DFT results

Task: estimate the r2SCAN result for C1 Ge1 Si10 (space group Cm, #8) (+3.38% [010]/[001] shear strain) (remark: without LO-TO splitting).
Answer: ω_max(Γ) 683 cm^-1

Task: estimate the PBEsol result for O2 Zr1 (space group Fm-3m, #225) (in the unit cell of CeO2) (remark: without LO-TO splitting).
Answer: ω_max(Γ) 417 cm^-1
In experiments on unstrained O2 Zr1 (monoclinic, P21/c), the highest zone-centre phonon is 757 cm⁻¹ (highest Raman-active mode, Raman spectroscopy).

Task: estimate the MACE-MPA-0 (machine-learned potential) result for Ge1 Si4 Sn1 (space group P3m1, #156) (uniaxially strained by -0.75% along [1-100]) (remark: without LO-TO splitting).
Answer: ω_max(Γ) 399 cm^-1

Q: What does PET-MAD-S 1.6 (machine-learned potential) give for ZrTiO4 (space group P-4m2) (remark: without LO-TO splitting)?
A: The ω_max(Γ) is 682 cm^-1.
As measured, ZrTiO4 (zirconium titanate, Zr/Ti disordered, Pbcn) has a highest zone-centre phonon of 790 cm⁻¹ (powder, Raman spectroscopy).

Task: estimate the PET-OMAD-S+D3(BJ) (machine-learned potential) result for CdMgSSe (space group P3m1) (remark: without LO-TO splitting).
Answer: ω_max(Γ) 329 cm^-1

Q: What does MACE-MPA-0 (machine-learned potential) give for CoPd3Si4 (space group Pm) (remark: without LO-TO splitting)?
A: The ω_max(Γ) is 355 cm^-1.

Task: estimate the PBEsol result for Ge1 Si2 (space group I-4m2, #119) ((001) in-plane biaxial strain of -1%) (remark: without LO-TO splitting).
Answer: ω_max(Γ) 484 cm^-1

Q: What does rev-vdW-DF2 give for cubic CoGe (remark: without LO-TO splitting)?
A: The ω_max(Γ) is 289 cm^-1.